trigonal HgMg7S6Se2 [P3m1, no. 156] by LDA → calculated E_gap 1.21 eV
LiGeP [R3m] by PET-OMat-S (machine-learned potential) → elastic stiffness coefficient c44 25.23 GPa, Poisson's ratio (Hill) 0.135, vL (polycrystal) 4.939 km s⁻¹, transverse sound velocity vt of the polycrystalline aggregate 3.208 km s⁻¹, Debye characteristic temperature from elastic data 394.2 K
rhombohedral CoPd3Pt3 [R3m, no. 160], spin-polarized, FM by r2SCAN → net magnetization 0.60 μB per atom
triclinic In3AlAs4 [P1, no. 1] by HSE06@PBE → calculated E_gap 0.74 eV
tetragonal Cu2InGaSe4 [I-4, no. 82] by LDA → V/N 23.2 Å³/atom
AgCo3Al4 [P4/mmm] by PBEsol → electronic DOS in a window of about ±0.2 eV centered on the Fermi energy 0.496 states/eV per atom, G_Hill 74.97 GPa, polycrystalline Young's modulus (Hill) 194.3 GPa, elastic stiffness coefficient c11 273.4 GPa, elastic stiffness coefficient c12 95.07 GPa, elastic stiffness coefficient c13 135.1 GPa
K2NiF4-type La2NiO4 by PBEsol (remark: not the ground state) → electronic DOS in a window of about ±0.2 eV centered on the Fermi energy 0.261 states/eV per atom, spin polarisation of the electronic states near the Fermi level -57.37 %, maximum site-projected spin moment 0.365 μ_B [lab value: La2NiO4 (P42/ncm): ordered moment = 1.7 μB (for Ni, roughly)]
orthorhombic Al4CO4 (aluminum tetraoxycarbide) [Cmc2_1, no. 36] by MGGAC (remark: doubtful) → reciprocal of the direction-averaged inverse hole effective mass 5.316 m_0